Computed values

Ni (Fm-3m) | WC | density of states within about 0.2 eV of the Fermi level 1.612 states/eV per atom | mean Fermi velocity 2.929 10⁵ m/s | spin polarisation near the Fermi level -78.94 % | largest spin moment on one atom 0.668 μB [expt.: ordered moment = 0.62 μB (for Ni, neutron scattering)]
Ru2HgSi (P4/mmm), +1.2% uniaxial strain along [110] | LAK | calculated band gap 0.0 eV
ordered Ta0.5Nb0.5O2 (Cmmm), at 10 GPa | r2SCAN | lattice constant a 6.918 Å | lattice constant b 6.927 Å | lattice constant c 2.851 Å | density 8.213 g/cm³ | mean distance to the nearest neighbour 1.984 Å
platinum selenide (PtSe2) (P-3m1), fixed PtS2 cell | PBE | calculated band gap 0.0 eV [expt.: PtSe2 (1T, P-3m1): band gap = 0.62 eV (film, bilayer, scanning tunneling spectroscopy)]
WMoS2Se2 (P-6m2), -1.5% (0001) biaxial strain | GFN1-xTB (tight binding) (remark: doubtful: it relaxed to a cell whose proportions differ from the given one's by over 8%; without LO-TO splitting) | highest zone-center phonon 405 cm-1
LiOH (P4/nmm), -2.4% [110] uniaxial strain, lateral dimensions fixed | PBEsol+D3(BJ)-ATM | static dielectric constant 10
sodium beryllium vanadium oxide (NaBe4VO7) (P63mc) | PBE+U | largest spin moment on one atom 0.000 μB
InI3, sheet | HSE06@PBE | calculated smallest direct gap 2.842 eV
ordered Ge0.2Si0.8C (P3m1), -0.5% (0001) biaxial strain | PBEsol | volume 11 Å³/atom
BiSbTe3, freestanding sheet | TPSS | electron effective mass 0.10 m_e
titanium ruthenium iron oxide (Ti2RuFeO6) (R3) | CHGNet 0.3.0 (machine-learned potential) | lowest optical phonon at the zone centre (negative if imaginary) 73.01 cm⁻¹
β-MoSi2 (P6222) | HSE06 | calculated smallest direct gap 1.092 eV
CuPt-ordered In2AsSb (R3m) | PBEsol (remark: doubtful) | density of states within about 0.2 eV of the Fermi level 0.035 states/eV per atom
Pt-Al compound Pt3Al7 (Im-3m), -3% biaxial strain parallel to (110), zero out-of-plane strain | PET-MAD-S 1.6 (machine-learned potential) | energy relative to the unstrained cell 27.56 meV/atom | mean in-plane stress, positive in tension -9.309 GPa
K2NiF4-type Ba2ZrS4, +1% (001) biaxial strain | PET-OMAD-S (machine-learned potential) | energy relative to the unstrained cell 2.131 meV/atom | mean in-plane stress, positive in tension 1.228 GPa
InSbSeTe2, freestanding sheet, fixed BiSbSeTe2 cell | HSE06@PBE (remark: doubtful) | electron affinity 4.2 eV
tantalum vanadium carbide (TaVC2) (P-6m2) | PBE | formation energy -0.4 eV/atom
ZrCd2 (I4/mmm), +1.5% biaxial strain in the (001) plane | PBEsol | strain normal to the (001) plane -1.801 %
spinel CdIn2O4 | LDA | volume 14 Å³/atom [expt.: volume = 13.75 Å³/atom (diffraction)]
Fe3Al2B (P4332) | PBE | magnetic moment 0.8 μB/atom
titanium tin sulfide (TiSnS4) (P-3m1), +2.4% biaxial strain parallel to (0001), zero out-of-plane strain | LDA | lowest optical phonon at the zone centre (negative if imaginary) -66.45 cm⁻¹
FeNi (Pm-3m) | SevenNet-0 (machine-learned potential) (remark: without LO-TO splitting) | highest zone-center phonon 275 cm-1
tantalum tungsten chromium carbide (TaWCrC) (P-3m1), uniaxial strain ε = +1.2% along [0001] | LDA | calculated band gap 0.0 eV
LiSbO2 (P4mm), uniaxial strain ε = +0.8% along [110] | rev-vdW-DF2 (remark: without LO-TO splitting) | highest zone-center phonon 518 cm-1